Calculated properties

1. ScTi2AlGe in I4/mmm: DFT (PBE) formation energy per atom -0.59 eV per atom
2. Na4EuTe3 in I4/mcm: DFT (PBE) formation energy per atom -0.99 eV per atom
3. lithium auride in F-43m: DFT (PBE) formation energy per atom -0.08 eV per atom
4. Ti2WO6 in P42/mnm: r2SCAN meta-GGA formation energy per atom -2.86 eV per atom
5. Co2PO4 in I-42d: r2SCAN meta-GGA formation energy per atom -1.56 eV per atom
6. SnIrS in Pca2_1: r2SCAN+rVV10 formation energy per atom -0.38 eV per atom
7. NaNbO2 in P-6m2: r2SCAN meta-GGA formation energy per atom -2.45 eV per atom
8. NaFe2O3 in P-3m1: r2SCAN+rVV10 formation energy per atom -1.64 eV per atom
9. cesium dichloroiodide in R-3m: r2SCAN+rVV10 formation energy per atom -1.39 eV per atom; vs experimental value: formation enthalpy -511 kJ/mol (powder, reaction calorimetry with aqueous silver nitrate)
10. HfFeSi2 in Immm: r2SCAN meta-GGA formation energy per atom -0.58 eV per atom
11. SmZrSb in I4/mmm: r2SCAN meta-GGA formation energy per atom -0.95 eV per atom
12. BaLaRu2O6 in R32: r2SCAN meta-GGA formation energy per atom -2.18 eV per atom
13. RbCuO in R-3c: DFT (PBE) formation energy per atom -0.84 eV per atom
14. V3O2N in P4/mmm: DFT (PBE) formation energy per atom -1.56 eV per atom
15. TlPbLuF6 in P-6: HSE06 hybrid DFT formation energy per atom -3.03 eV per atom
16. MnCo3P2 in Pmn2_1: DFT (PBE) formation energy per atom -0.57 eV per atom
17. LuMnCo4 in Cmmm: r2SCAN meta-GGA formation energy per atom -0.14 eV per atom
18. Gd2Ir5SnB2 in P4/mbm: r2SCAN meta-GGA formation energy per atom -0.70 eV per atom
19. BeCrO2 in P4_2/mmc: r2SCAN+U formation energy per atom -2.42 eV per atom
20. TaNbS2Br2 in Cm: optB86b-vdW formation energy per atom -1.07 eV per atom
21. TlBiF6 in R-3m: HSE06 hybrid DFT formation energy per atom -1.97 eV per atom
22. indium antimonide in P6_3/mmc: r2SCAN meta-GGA formation energy per atom -0.02 eV per atom; vs experimental value: InSb (zincblende, F-43m): formation enthalpy -30.5 kJ/mol (300 K)
23. SrPtSn in P-62m, treated as non-magnetic: r2SCAN meta-GGA formation energy per atom -0.88 eV per atom
24. BaPtTe in P2_13: r2SCAN meta-GGA formation energy per atom -1.15 eV per atom